First-principles data

Formula	Symmetry	Case	Functional	Calculated max. energy gap near EF [eV]	Calculated gap between the highest occupied and lowest unoccupied levels [eV]	lab value
RbCsHCl	No. 160	neutral interstitial cesium (Cs_i), supercell of 28 atoms	optB88-vdW	2.783	0.122	-
trirutile-type magnesium tantalate	-	lead atom occupying a magnesium lattice site (Pb_Mg), 1-in-4 replacement	hybrid DFT (HSE06)	2.273	2.273	undoped MgTa2O6 (P42/mnm): band gap = 4.28 eV (absorption edge in optical transmission)